Task: estimate the r²SCAN result for tetragonal As4OsTh5 (space group P4/nmm).
Answer: cell volume per atom 27 A^3/atom

Q: What does r²SCAN give for orthorhombic BeNa2O4Si (space group Pmn21)?
A: The cell volume per atom is 11 A^3/atom.
As measured, BeNa2O4Si (Pca21) has a volume of 10.51 Å³/atom (diffraction).

Task: estimate the r²SCAN result for rhombohedral F6NiPb (space group R-3).
Answer: cell volume per atom 13 A^3/atom
In the lab, F6NiPb (R-3) shows a volume of 13.71 Å³/atom (diffraction).

Q: What does HSE give for K2CuP (space group Cmcm)?
A: The cell volume per atom is 27 A^3/atom.